* TiZr2Pt (Ama2): GGA-PBEsol volume 18.2 Å³ per atom
* orthorhombic LaMoN3 (Pmc21): GGA-PBEsol volume 12.8 Å³ per atom
* tetragonal ScPd2Cu (P4/mmm): HSE06 volume 15.1 Å³ per atom
* zinc-blende SiGe (F-43m): HSE12s volume 21.3 Å³ per atom
* rhombohedral Al2CO (R-3m): MS0 volume 9.9 Å³ per atom
* cubic SrYAl4 (F-43m), under biaxial strain of -0.5% in the (110) plane: HSE12s+SOC volume 21.6 Å³ per atom
* tetragonal Ti2IrAg (P4/mmm): GGA-PBEsol volume 15.5 Å³ per atom
* rhombohedral AlB4As5 (R3m): PET-MAD-S 1.6 (machine-learned potential) volume 15.3 Å³ per atom
* orthorhombic Zn2SiO4 (Imma): SevenNet-l3i5+D3(BJ) (machine-learned potential) volume 10.0 Å³ per atom [measured: Zn2SiO4 (R-3): volume 12.46 Å³/atom (diffraction)]
* tetragonal V2Fe3Al (P4/mmm): MACE-MPA-0 (machine-learned potential) volume 11.8 Å³ per atom
* tetragonal MoRuAl (I4mm): GGA-PBEsol volume 14.0 Å³ per atom
* rhombohedral HfS2 (R-3m), at 1.5 gigapascals: LDA volume 20.6 Å³ per atom
* rhombohedral La6BiO12 (R-3): MACE-MPA-0 (machine-learned potential) volume 16.7 Å³ per atom
* tetragonal TaCoPtZn (I-4m2): r²SCAN volume 13.9 Å³ per atom
* cubic Sc6Sn2O (Fm-3m): HSE12 volume 19.8 Å³ per atom
* tetragonal NbRuNiAl (I-4m2), at 2 gigapascals: r²SCAN volume 13.9 Å³ per atom
* rhombohedral Mg2SnGeO6 (R3): rigid-ion Morse (force field) volume 10.7 Å³ per atom
* rhombohedral Ga2Al5As2Sb5 (R3m), ε_[0001] = +1.2%, uniaxial: Hartree-Fock volume 28.6 Å³ per atom
* KYIn2Cl6 (R3): BEEF-vdW volume 34.9 Å³ per atom
* rutile GeO2 (P42/mnm): r²SCAN volume 9.3 Å³ per atom [measured: volume 9.22 Å³/atom (diffraction)]
* orthorhombic ordered CaTe0.2Se0.8 (Immm): BLYP volume 28.9 Å³ per atom
* orthorhombic SnO (Pca21), at 2 gigapascals: r2SCAN+rVV10 volume 17.6 Å³ per atom [measured: SnO (P4/nmm) at ambient pressure: volume 17.48 Å³/atom (diffraction)]
* HgZnCd2SSe3 (Cm): Stillinger-Weber (force field) volume 25.7 Å³ per atom
* tetragonal PdNi2ZnCd2 (I4mm): r²SCAN volume 14.4 Å³ per atom
* TlHIBr (Ima2): rVV10 volume 30.8 Å³ per atom
* cubic NiSi2 (Fm-3m), under biaxial strain of +2% in the (001) plane: LDA volume 13.0 Å³ per atom [measured: unstrained NiSi2 (Fm-3m): volume 13.17 Å³/atom (diffraction)]
* hexagonal H (P63/mmc), at 2 gigapascals: HSE06+D3 (remark: doubtful: two programs disagree under rVV10) volume 7.6 Å³ per atom
* monoclinic ordered Hf0.75Zr0.25S2 (P2/m): PET-OMat-S (machine-learned potential) volume 22.4 Å³ per atom
* tetragonal Cd4ZnS4Te (I-4m2): GGA-PBEsol volume 25.2 Å³ per atom
* rhombohedral GeTe, at 0.5 gigapascals: mBEEF volume 26.1 Å³ per atom [measured: GeTe (Fm-3m) at ambient pressure: volume 27.16 Å³/atom (diffraction)]
* cubic ordered Zr0.5Ti0.5F3 (Fm-3m): SevenNet-l3i5 (machine-learned potential) (remark: not the ground state) volume 17.5 Å³ per atom [measured: volume 17.29 Å³/atom (diffraction)]
* Cd2SnSe2Te (C2/m): GGA-PBEsol (remark: doubtful: it relaxed to a cell whose proportions differ from the given one's by over 8%) volume 25.2 Å³ per atom